Calculated properties

Calculations on ordered Ta₀.₅Nb₀.₅SbO₅ [P1] with PBE yield an atomic volume of 12 Å^3/atom.
Calculations on Y₂GeI₂ [R-3m] with MACE-MPA-0+D3(BJ) (machine-learned potential) yield an atomic volume of 31 Å^3/atom.
With PW91, we obtain for cubic perovskite CsHgF₃ [Pm-3m] an atomic volume of 20 Å^3/atom. In experiments on it, the volume is 19.09 Å³/atom (diffraction).
Calculations on HfTiN2 [Pmmn] with r2SCAN yield an atomic volume of 11 Å^3/atom.
Calculations on Li₂ZrMoO₆ [R3] with PBE yield an atomic volume of 11 Å^3/atom.
Calculations on In2Al3GaSb2As4 [C2] with PET-OMAD-S+D3(BJ) (machine-learned potential) yield an atomic volume of 26 Å^3/atom.
With PBE+D3(BJ), we obtain for NbWS₄ [Cm] an atomic volume of 18 Å^3/atom.
With PET-OMat-S (machine-learned potential), we obtain for TaAl [Cmmm] (remark: doubtful: it relaxed to a cell whose proportions differ from the given one's by over 8%) an atomic volume of 17 Å^3/atom.
With PET-OMAD-S (machine-learned potential), we obtain for ordered In₀.₅Ga₀.₅As₀.₇₅Sb₀.₂₅ [Cm] an atomic volume of 27 Å^3/atom.
With SevenNet-0 (machine-learned potential), we obtain for FeAlF₅ [Immm] an atomic volume of 12 Å^3/atom. Measurements on FeAlF5 (Immm) find a volume of 11.71 Å³/atom (diffraction).
Calculations on ZrMoIr₂Si₂ [Pmn2₁] with MACE-MPA-0 (machine-learned potential) yield an atomic volume of 15 Å^3/atom.
Calculations on Hg7Se2Te5 [Cm] with MACE-MPA-0+D3(BJ) (machine-learned potential) yield an atomic volume of 34 Å^3/atom.
With PET-OMAD-S (machine-learned potential), we obtain for AlGa₅As₆ [P31m] an atomic volume of 23 Å^3/atom.
With PET-OMat-S (machine-learned potential), we obtain for Zr₂Ni [I4/mcm] an atomic volume of 18 Å^3/atom. Experiment gives it a volume of 18.32 Å³/atom (diffraction).
Calculations on SiGe7 [Cm] with LDA yield an atomic volume of 21 Å^3/atom.
Calculations on BaSbO₂Cl [Cmcm] with PBEsol yield an atomic volume of 20 Å^3/atom. Experiment gives BaSbO2Cl (Cmcm) a volume of 20.63 Å³/atom (diffraction).
With PET-MAD-S 1.6 (machine-learned potential), we obtain for ordered Tl₂CTe₀.₅Se₀.₂₅S₀.₂₅ [R3m] an atomic volume of 25 Å^3/atom.
Calculations on cinnabar CdTe with PBEsol yield an atomic volume of 30 Å^3/atom. Experiment gives CdTe (F-43m) a volume of 34.01 Å³/atom (diffraction).
Calculations on lautite (CuAsS) with PET-OMat-S (machine-learned potential) yield an atomic volume of 20 Å^3/atom. When it is measured, the volume is 19.35 Å³/atom (298 K, diffraction).
With PBE, we obtain for CaMgF₄ [P4/mmm] an atomic volume of 12 Å^3/atom.
Calculations on Ni₈Ag₂Cu₂Sn₃Sb [I4/mmm] with PBEsol yield an atomic volume of 13 Å^3/atom.
Calculations on In6GaB2Al3Sb12 [P1] with PBEsol yield an atomic volume of 30 Å^3/atom.
Calculations on ordered InTe₀.₅S₀.₅ [Cm] with PET-MAD-S 1.6+D3(BJ) (machine-learned potential) yield an atomic volume of 31 Å^3/atom.
Calculations on Cu₃Ni [Pm-3m] with EAM (force field) yield an atomic volume of 12 Å^3/atom.